Calculated properties

Q: What does DD-RSH-CAM give for orthorhombic CaYCuSTe2 (space group Cmcm, No. 63)?
A: The theoretical widest gap in the density of states around E_F is 1.362 eV and the theoretical HOMO-LUMO energy gap ΔE_HL is 1.362 eV.

Q: What does HSE06+D3(BJ) give for trigonal TiSn3S2Se6 (space group P3m1, No. 156)?
A: The theoretical widest gap in the density of states around E_F is 0.741 eV and the theoretical HOMO-LUMO energy gap ΔE_HL is 0.741 eV.

Q: What does DFT-HSE06 give for a germanium-on-gallium substitution (next to 1 P and 3 Sb) in trigonal ordered In0.25Ga0.75P0.75Sb0.25 (space group P3m1, No. 156) (1 out of 12)?
A: The theoretical widest gap in the density of states around E_F is 0.530 eV and the theoretical HOMO-LUMO energy gap ΔE_HL is 0.000 eV.

Task: estimate the HSEsol result for a neutral missing hydrogen atom in monoclinic CsRbHOCl (space group Cm, No. 8) (simulation box of 30 atoms) (remark: doubtful).
Answer: theoretical widest gap in the density of states around E_F 3.266 eV

Task: estimate the DFT-HSE06 result for a calcium-on-magnesium substitution (site 1 of 2) in orthorhombic Mg3VO4 (space group Cmmm, No. 65) (1 out of 12).
Answer: theoretical widest gap in the density of states around E_F 2.314 eV, theoretical HOMO-LUMO energy gap ΔE_HL 2.314 eV, total spin magnetic moment of the cell 0.000 μ_B and max. atomic spin moment m_s 2.381 μ_B

Q: What does DFT-HSE06 give for Ge substituting for C in CdCN2 (space group R-3m) (1 in 16)?
A: The theoretical widest gap in the density of states around E_F is 2.866 eV and the theoretical HOMO-LUMO energy gap ΔE_HL is 2.866 eV.

Task: estimate the LAK result for the neutral nitrogen self-interstitial in tetragonal B3N2As (space group I-4m2, No. 119) (simulation box of 30 atoms).
Answer: theoretical widest gap in the density of states around E_F 1.241 eV and theoretical HOMO-LUMO energy gap ΔE_HL 0.000 eV

Q: What does SOGGA give for hexagonal GaTe (space group P63/mmc)?
A: The theoretical widest gap in the density of states around E_F is 0.213 eV and the theoretical HOMO-LUMO energy gap ΔE_HL is 0.213 eV.
When GaTe (P63/mmc) is measured, the smallest direct gap is 1.45 eV (film, optical transmission).

Q: What does DFT-r2SCAN give for an arsenic-on-tellurium substitution (site 1 of 2) in monoclinic Zn3SSeTe (space group Pm, No. 6) (1 out of 4)?
A: The theoretical widest gap in the density of states around E_F is 1.164 eV and the theoretical HOMO-LUMO energy gap ΔE_HL is 0.000 eV.

Q: What does BEEF-vdW give for a neutral missing francium atom in rhombohedral FrBe2BO3F2 (space group R32, No. 155) (simulation box of 36 atoms)?
A: The theoretical widest gap in the density of states around E_F is 5.978 eV and the theoretical HOMO-LUMO energy gap ΔE_HL is 0.000 eV.

Task: estimate the DD-r2SCANH result for a neutral missing oxygen atom (next to 3 Sn and 1 Zn) in orthorhombic Sn2ZnO3 (space group Pmmn, No. 59) (simulation box of 24 atoms).
Answer: theoretical widest gap in the density of states around E_F 1.096 eV and theoretical HOMO-LUMO energy gap ΔE_HL 1.096 eV

Q: What does DFT-HSE06 give for a zinc-on-aluminum substitution in 3R-CuAlO2 (1 out of 7)?
A: The theoretical widest gap in the density of states around E_F is 2.643 eV, the theoretical HOMO-LUMO energy gap ΔE_HL is 0.000 eV, the total spin magnetic moment of the cell is 1 μ_B and the max. atomic spin moment m_s is 0.181 μ_B.

Task: estimate the DFT-PBEsol result for S substituting for Sb in Ga5AlAs5Sb (space group Cm) (1 in 4).
Answer: theoretical widest gap in the density of states around E_F 0.386 eV and theoretical HOMO-LUMO energy gap ΔE_HL 0.000 eV

Q: What does DFT-HSE06 give for a bismuth-on-platinum substitution in monoclinic SnPtS3Se (space group C2/m, No. 12) (1 out of 8)?
A: The theoretical widest gap in the density of states around E_F is 0.967 eV and the theoretical HOMO-LUMO energy gap ΔE_HL is 0.000 eV.

Task: estimate the WC result for a neutral missing magnesium atom (next to 3 Se and 1 Te) in triclinic Mg2Hg4Se3Te3 (space group P1, No. 1) (simulation box of 36 atoms).
Answer: theoretical widest gap in the density of states around E_F 0.221 eV and theoretical HOMO-LUMO energy gap ΔE_HL 0.000 eV

Task: estimate the r2SCAN+D3(BJ) result for a neutral phosphorus-on-arsenic antisite defect (next to 3 Ga and 1 In) in monoclinic ordered In0.6Ga0.4P0.4As0.6 (space group Cm, No. 8) (simulation box of 30 atoms).
Answer: theoretical widest gap in the density of states around E_F 0.749 eV and theoretical HOMO-LUMO energy gap ΔE_HL 0.749 eV

Task: estimate the r2SCAN+rVV10 result for a chromium-on-manganese substitution in triclinic MnBiAsO5 (space group P-1, No. 2) (1 out of 4).
Answer: theoretical widest gap in the density of states around E_F 1.119 eV and theoretical HOMO-LUMO energy gap ΔE_HL 0.552 eV

Task: estimate the DFT-HSE06 result for cubic PtN2 (space group Pa-3, No. 205).
Answer: theoretical widest gap in the density of states around E_F 2.454 eV and theoretical HOMO-LUMO energy gap ΔE_HL 2.454 eV

Task: estimate the DFT-HSE06 result for a tin-on-aluminum substitution (site 3 of 3) in trigonal ordered Ga0.5Al0.5As (space group P3m1, No. 156) (1 out of 9) (remark: doubtful).
Answer: theoretical widest gap in the density of states around E_F 1.113 eV and total spin magnetic moment of the cell 0.994 μ_B

Q: What does evGW0@r2SCAN give for a platinum-on-iridium substitution in CoSb2-type IrN2 (1 out of 12) (remark: doubtful)?
A: The theoretical widest gap in the density of states around E_F is 0.385 eV and the theoretical HOMO-LUMO energy gap ΔE_HL is 0.385 eV.

Q: What does r2SCAN+rVV10 give for Mg2PdO4 (space group Cmmm)?
A: The theoretical widest gap in the density of states around E_F is 1.956 eV and the theoretical HOMO-LUMO energy gap ΔE_HL is 1.956 eV.

Q: What does DFT-HSE06 give for Te substituting for Sb in chalcopyrite ZnGeSb2 (space group I-42d) (1 in 16)?
A: The theoretical widest gap in the density of states around E_F is 0.344 eV and the theoretical HOMO-LUMO energy gap ΔE_HL is 0.000 eV.

Q: What does HSE06+D3(BJ) give for a chlorine-on-sulfur substitution (site 2 of 7) in triclinic Pt3SnSeS7 (space group P1, No. 1) (1 out of 28)?
A: The theoretical widest gap in the density of states around E_F is 1.233 eV and the theoretical HOMO-LUMO energy gap ΔE_HL is 0.000 eV.

Task: estimate the DFT-PBEsol result for a neutral Se vacancy (site 3 of 4) in Hg2Zn5Se7 (space group Imm2) (28-atom cell).
Answer: theoretical widest gap in the density of states around E_F 0.688 eV and theoretical HOMO-LUMO energy gap ΔE_HL 0.688 eV

Task: estimate the DFT-HSE06 result for an arsenic-on-nitrogen substitution (6-fold site) in hexagonal YZn3N3 (space group P6_3/mmc, No. 194) (1 out of 18).
Answer: theoretical widest gap in the density of states around E_F 1.620 eV and theoretical HOMO-LUMO energy gap ΔE_HL 1.620 eV

Task: estimate the DFT-HSE06 result for a cadmium-on-tantalum substitution in fergusonite YTaO4 (space group C2/c, No. 15) (1 out of 4).
Answer: theoretical widest gap in the density of states around E_F 3.379 eV, theoretical HOMO-LUMO energy gap ΔE_HL 0.489 eV, total spin magnetic moment of the cell 3 μ_B and max. atomic spin moment m_s 0.795 μ_B
In the lab, undoped YTaO4 (C2/c) shows a band gap of 5.0 eV (transmittance).

Task: estimate the DFT-HSE06 result for an indium-on-cadmium substitution (site 2 of 2) in orthorhombic ordered Cd0.75Zn0.25Se (space group Amm2, No. 38) (1 out of 12).
Answer: theoretical widest gap in the density of states around E_F 1.324 eV and theoretical HOMO-LUMO energy gap ΔE_HL 0.000 eV

Task: estimate the DFT-HSE06 result for an arsenic-on-tellurium substitution in stannite Cu2HgSiTe4 (1 out of 16).
Answer: theoretical widest gap in the density of states around E_F 0.799 eV and theoretical HOMO-LUMO energy gap ΔE_HL 0.000 eV

Task: estimate the DFT-HSE06 result for orthorhombic ScGaAlN3 (space group Cmc2_1, No. 36).
Answer: theoretical widest gap in the density of states around E_F 4.205 eV and theoretical HOMO-LUMO energy gap ΔE_HL 4.205 eV

Q: What does DFT-PBEsol give for a neutral missing tellurium atom (4-fold site) in orthorhombic Cs2Te3 (space group Immm, No. 71) (simulation box of 35 atoms) (remark: doubtful: the moment doesn't fit the electron count, so bands are partly filled on this k-mesh)?
A: The theoretical widest gap in the density of states around E_F is 1.072 eV and the theoretical HOMO-LUMO energy gap ΔE_HL is 0.000 eV.

Q: What does mBJ give for ZnSO4 (space group Pnma)?
A: The theoretical widest gap in the density of states around E_F is 6.823 eV and the theoretical HOMO-LUMO energy gap ΔE_HL is 6.823 eV.

Q: What does DFT-HSE06 give for tetragonal MgAl2Se4 (space group I-42m, No. 121)?
A: The theoretical widest gap in the density of states around E_F is 3.062 eV and the theoretical HOMO-LUMO energy gap ΔE_HL is 3.062 eV.